Calculated properties

At the DFT-r2SCAN level, CaMg2Bi2 (P-3m1, trigonal) shows a theoretical bandgap energy of 1.12 eV.

At the DFT-PBE level, ordered Ta0.75Nb0.25Co2 (R3m, rhombohedral) (+3% biaxial (0001) strain at constant perpendicular cell length) (remark: doubtful) shows a strain energy E_s of 35.93 meV per atom.

According to DFT (LDA), Ge3S2Se (I4/mmm, tetragonal) has a V/N of 19.4 A^3/atom.

According to DFT-PBEsol, lanthanum stannate (Fd-3m, cubic) has a theoretical density of 6.803 g/cm³, an average nearest-neighbor distance of 2.149 angstrom, an a of 10.70 angstrom and a mean Sn-site bond distance (CN = 6) of 2.086 angstrom. Experiment gives La2Sn2O7 (Fd-3m) a = 10.711 Å (single crystal, single-crystal X-ray diffraction).

At the DFT-PBE level, MgCd2ZnTe4 (I-4) (+1% biaxial strain in the (001) plane, other dimensions held) shows an average nearest-neighbor distance of 2.766 angstrom, a shortest Mg–neighbor distance in the first coordination shell of 2.830 angstrom and a longest Mg bond length in the first coordination shell of 2.830 angstrom.

According to HSEsol, ScInY2O6 (R3) has a theoretical direct band gap of 5.532 eV.

According to DFT-PBE, Sc3InN4 (Pm-3m) (-2.4% biaxial strain in the (001) plane) (remark: without LO-TO splitting) has a highest phonon wavenumber at q = 0 (without LO–TO splitting) of 570 1/cm.

At the DFT-PBEsol level, TlCrF3 (Pm-3m, cubic) shows an electronic DOS in a window of about ±0.4 eV centered on the Fermi energy of 0.217 states/eV per atom, a degree of spin polarisation around E_F of 96.47 % and a max. atomic spin moment m_s of 3.175 μ_B.

At the MACE-MPA-0 (machine-learned potential) level, Ba4HfZr3O12 (Im-3m, cubic) shows a bulk elastic modulus of 152 GPa.

According to DFT-PBE, PdPtTe2 (P-3m1, trigonal) has an E_form of -0.29 eV/atom.

According to DFT-PBE, PdAgCuBi (P3m1, trigonal) (remark: doubtful) has an average electron speed at the Fermi level of 7.502 10⁵ m/s.

According to GLLB-SC, ordered Mg0.5Zn0.5Se (P3m1, trigonal) has a m_e* of 0.17 mₑ.